Calculated properties

Within SevenNet-0 (machine-learned potential), tetragonal LaYIn$_{2}$O$_{6}$ in P4/mmm is found to have a lowest optical phonon frequency at Γ (imaginary shown as negative) of -237.3 cm⁻¹.

cubic MnFePd$_{6}$ in Fm$\bar{3}$m (at the lattice parameters of MnFeNi$_{6}$) was studied in DFT-LDA, where its magnetization M equals 0.92 μB per atom.

YGaInN3 in P3m1 (on the lattice of YScInN3) was studied in PBE+rVV10L, where its directionally averaged hole effective mass (harmonic mean) equals 0.675 m_0.

GaBP2 in P3m1 (+1% uniaxial strain along [0001]) was studied in HSE06@PBE, where its calculated bandgap equals 1.01 eV.

hexagonal-diamond Ge in P63/mmc (-1.2% biaxial strain in the (0001) plane) was studied in Tersoff (force field), where its E(ε) − E(0) equals 3.826 meV/atom and its mean in-plane stress σ$_{∥}$ (positive = tensile) equals -2.304 GPa.

Within r2SCAN meta-GGA, cubic GaSb (remark: doubtful: it includes the strain energy of another functional's geometry) is found to have a ΔH$_{f}$ of -0.25 eV/atom. When it is measured, the formation enthalpy is -41.9 kJ/mol.

Within PBE+D3(BJ), trigonal Pt$_{2}$SSe$_{3}$ in P3m1 (-1.2% strain applied along the [11$\bar{2}$0] axis) is found to have an E(ε) − E(0) of 1.178 meV/atom and a uniaxial normal stress (compression negative) of -1.653 GPa.

monoclinic HfPtSe$_{4}$ in P2/m was studied in PET-OMat-S+D3(BJ) (machine-learned potential), where its volume equals 22.6 A^3/atom.

Within DFT (PBE), In4GaSb5 in R3m (+1% uniaxial strain along [11-20], other dimensions held) is found to have a ⟨d$_{NN}$⟩ of 2.823 Å, a shortest Ga–X distance (X in the first shell) of 2.708 Å and a distance from Ga to its farthest first-shell neighbor of 2.808 Å.

rhombohedral Al$_{4}$As$_{3}$Sb in R3m (-2% biaxial strain parallel to (0001)) was studied in r2SCAN meta-GGA, where its calculated lowest direct band-gap energy E$_{dir}$ equals 1.119 eV.

Within DFT-LDA, orthorhombic GeSc$_{2}$SeTe$_{3}$ in Imm2 (-1.5% strain applied along the [010] axis) is found to have a distance from Ge to its farthest first-shell neighbor of 3.113 Å and an average transverse strain of 0.179 %.

B2 WMo in Pm$\bar{3}$m (-3% strain applied along the [111] axis) was studied in LDA (VWN), where its average DOS within approximately ±0.2 eV of the Fermi level equals 0.534 states/eV per atom.

trigonal ZrMoN$_{2}$ in P$\bar{3}$m1 was studied in r2SCAN meta-GGA (remark: doubtful: it includes the strain energy of another functional's geometry), where its ΔH$_{f}$ equals -0.98 eV/atom.

Within MACE-MPA-0 (machine-learned potential), NaLiTa2O6 in Pmm2 is found to have a Hill shear modulus of 70.29 GPa, a polycrystalline Young's modulus (Hill) of 181.5 GPa, a Poisson's ratio from the Hill-averaged bulk and shear moduli of 0.291, a polycrystalline longitudinal sound velocity of 6.127 km/s, a v$_{t}$ (polycrystal) of 3.326 km/s and an elastic-constant Debye temperature T$_{D}$ of 472.9 K.

Within MS2, hexagonal InSe in P6$_{3}$/mmc (remark: doubtful) is found to have an average electron speed at the Fermi level of 6.303 10⁵ m/s.

Na3LiFe4S8 in P1 was studied in DFT (PBE), where its ΔH$_{f}$ equals -0.72 eV/atom.